Calculated properties

According to r2SCAN+rVV10, monoclinic TcBr2 in C2/m, monoclinic has a heat of formation of -0.45 eV atom⁻¹.
At the r2SCAN + spin-orbit coupling level, triclinic GaBrF in P-1, triclinic shows a r2SCAN+SOC band gap of 3.67 eV.
At the r2SCAN+rVV10 level, triclinic C10H9O3N2Cl·H2O in P1, triclinic shows a V/N of 9.4 Å3/atom. Experiment gives it a volume of 9.87 Å³/atom (118 K, diffraction).
According to r²SCAN, orthorhombic Ag4Mg3La2 in Cmce, orthorhombic has a Fermi-level density of states of 0.71 per eV per atom.
According to r²SCAN, YZr3Fe8 in R3m has a magnetic moment on the yttrium atom of -0.46 μB.
According to r2SCAN+rVV10 shifted to the HSE06 gap, tetragonal SrK2I2Cl2 in I4/mmm, tetragonal has a refractive index extrapolated to infinite wavelength of 1.69, a high-frequency dielectric constant of 2.87, an index of refraction at 589 nm of 1.73, a zero-frequency electronic birefringence Δn(0) of 0.031, a refractive-index anisotropy at 589 nm of 0.034 and a constringence of 29.
At the r2SCAN+rVV10 level, monoclinic Tl2Ge3Cl8 in C2/m, monoclinic shows a shortest Ge–Cl bond length of 2.49 Å and a shortest Tl–Cl bond length of 3.13 Å.
At the r2SCAN+rVV10 level, tetragonal NbTl2Cl6 in I4/mmm, tetragonal shows a mean Tl Bader volume of 30.0 Å³, a mean Nb Bader volume of 11.8 Å³ and a mean Cl Bader volume of 27.6 Å³.